DFT results

PBEsol gives Ga substituting for Fe in Zr3FeN (Cmcm) (1 in 6) a density of states within about 0.4 eV of the Fermi level of 0.758 states/eV per atom.
r2SCAN predicts that hexagonal Ti5Si3O (P63/mcm, #193) has a density of states within about 0.4 eV of the Fermi level of 0.504 states/eV per atom.
PBEsol gives a neutral Sn vacancy (9-fold site) in SrPdSn3 (I4mm) (25-atom cell) a density of states within about 0.4 eV of the Fermi level of 0.372 states/eV per atom.
r2SCAN gives a neutral missing niobium atom (V_Nb) in C14 NbMn2 (36-atom simulation cell) a density of states within about 0.4 eV of the Fermi level of 1.244 states/eV per atom.
r2SCAN gives a neutral La vacancy (site 4 of 5) in La14InSn (P4/mmm) (32-atom cell) a density of states within about 0.4 eV of the Fermi level of 1.375 states/eV per atom.
BEEF-vdW predicts that tetragonal Y4Au3Zn intermetallic (P4/mmm, #123) has a density of states within about 0.4 eV of the Fermi level of 0.757 states/eV per atom.
r2SCAN gives a neutral missing titanium atom (V_Ti) in orthorhombic hafnium titanium nitride (Hf3TiN4) (Cmmm, #65) (32-atom simulation cell) a density of states within about 0.4 eV of the Fermi level of 0.294 states/eV per atom.
PBEsol predicts that a rhenium-on-tungsten substitution (Re_W) in orthorhombic uranium tungsten carbide (UWC2) (Pnma, #62) (doped with 12.5% rhenium) has a density of states within about 0.4 eV of the Fermi level of 0.956 states/eV per atom.
r2SCAN predicts that a lead-on-arsenic substitution (Pb_As) in hexagonal zirconium iron arsenide (Zr6FeAs2) (P-62m, #189) (1 out of 6) has a density of states within about 0.4 eV of the Fermi level of 0.892 states/eV per atom.
HSE06 gives orthorhombic CaIrIn4 intermetallic (Pmma, #51) a density of states within about 0.4 eV of the Fermi level of 0.212 states/eV per atom.
HSE06 predicts that an antimony-on-germanium substitution (Sb_Ge) (site 1 of 2) in tetragonal hafnium cobalt germanide (HfCo4Ge6) (I-42m, #121) (1 out of 18) has a density of states within about 0.4 eV of the Fermi level of 0.372 states/eV per atom.
r²SCAN+SOC gives C15 TiCo2 (Fd-3m) a density of states within about 0.4 eV of the Fermi level of 1.325 states/eV per atom.
SOGGA11 gives D03 Fe3Ga (Fm-3m, #225) a density of states within about 0.4 eV of the Fermi level of 1.141 states/eV per atom, a spin polarisation near the Fermi level of -9.77 % and a largest spin moment on one atom of 2.293 μB. When it is measured, the ordered moment is 2.5 μB (for Fe).
r²SCAN+rVV10 predicts that monoclinic zirconium rhenium selenide (ZrReSe4) (C2/m, #12) has a density of states within about 0.4 eV of the Fermi level of 0.450 states/eV per atom.
r²SCAN+SOC gives a tin-on-hafnium substitution (Sn_Hf) in tetragonal scandium hafnium nitride (ScHfN2) (P4/mmm, #123) (1 out of 8) a density of states within about 0.4 eV of the Fermi level of 0.247 states/eV per atom.
PBEsol gives triclinic hafnium titanium carbide (Hf5Ti3C8) (P1, #1) a density of states within about 0.4 eV of the Fermi level of 0.162 states/eV per atom.
BEEF-vdW gives a neutral missing gallium atom (V_Ga) (5-fold site) in tetragonal SrAu2Ga2 intermetallic (P4/nmm, #129) (30-atom simulation cell) a density of states within about 0.4 eV of the Fermi level of 0.449 states/eV per atom.
HSE06 gives Fe substituting for Cu (4-fold site) in La2PdCu3Al4 (C222) (1 in 9) a density of states within about 0.4 eV of the Fermi level of 0.526 states/eV per atom and a largest spin moment on one atom of 2.704 μB.
AM05 gives orthorhombic hafnium zirconium chromium nitride (Hf2ZrCrN4) (Pmmm, #47) a density of states within about 0.4 eV of the Fermi level of 0.387 states/eV per atom, a spin polarisation near the Fermi level of 12.50 % and a largest spin moment on one atom of 2.553 μB.
HSE06 gives a sulfur-on-phosphorus substitution (S_P) (next to 3 B) in rhombohedral InBP2 (R3m, #160) (doped with 25% sulfur) a density of states within about 0.4 eV of the Fermi level of 0.159 states/eV per atom.
PBEsol gives a germanium-on-aluminum substitution (Ge_Al) (next to 6 Al, 1 Cu, 1 Pt and 4 W) in orthorhombic W4PtCuAl10 intermetallic (Fmmm, #69) (1 out of 20) a density of states within about 0.4 eV of the Fermi level of 0.314 states/eV per atom.
PBEsol predicts that tetragonal Ti2Ag3 intermetallic (I4/mmm, #139) has a density of states within about 0.4 eV of the Fermi level of 0.987 states/eV per atom, a spin polarisation near the Fermi level of 6.30 % and a largest spin moment on one atom of 0.520 μB.
PBEsol predicts that a carbon-on-nitrogen substitution (C_N) in hexagonal zirconium aluminum nitride (Zr5Al3N) (P63/mcm, #193) (1 out of 4) has a density of states within about 0.4 eV of the Fermi level of 0.716 states/eV per atom.
PBEsol gives an arsenic-on-silicon substitution (As_Si) (next to 4 Mo, 2 Si and 4 Ti) in monoclinic titanium molybdenum silicide (Ti4Mo2Si5) (C2/c, #15) (1 out of 20) a density of states within about 0.4 eV of the Fermi level of 0.517 states/eV per atom.